{"compound": "trigonal Ga4N3Sb", "space_group": "P3m1, #156", "system": "at 1 GPa", "method": "LDA", "mean atomic volume [Å³/atom]": 14.6}
{"compound": "monoclinic YLaN2", "space_group": "C2/m, #12", "method": "GGA-PBE", "mean atomic volume [Å³/atom]": 16.8}
{"compound": "orthorhombic AlTaO4 (aluminum tantalate)", "space_group": "Cmmm, #65", "system": "-1% equibiaxial strain in (100)", "method": "PET-OMAD-S (machine-learned potential)", "mean atomic volume [Å³/atom]": 10.1, "experimental value": "unstrained AlTaO4 (C2/m): volume 11.73 Å³/atom (diffraction)"}
{"compound": "Sc4InN5", "space_group": "R-3m", "system": "+1.6% biaxial strain in the (0001) plane", "method": "SevenNet-0 (machine-learned potential)", "mean atomic volume [Å³/atom]": 12.0}
{"compound": "cubic perovskite BaMoO3", "space_group": "Pm-3m", "system": "+2% biaxial strain in the (110) plane", "method": "vdW-DF-C09", "mean atomic volume [Å³/atom]": 13.4}
{"compound": "Sn2CSi2", "space_group": "R3m", "method": "r²SCAN", "mean atomic volume [Å³/atom]": 21.6}
{"compound": "trigonal CdSiCS", "space_group": "P3m1, #156", "system": "uniaxial [0001] strain of -1.5%", "method": "GGA-PBEsol", "mean atomic volume [Å³/atom]": 15.3}
{"compound": "trigonal Ga6PAs5", "space_group": "P3m1, #156", "method": "GFN1-xTB (tight binding)", "mean atomic volume [Å³/atom]": 23.7}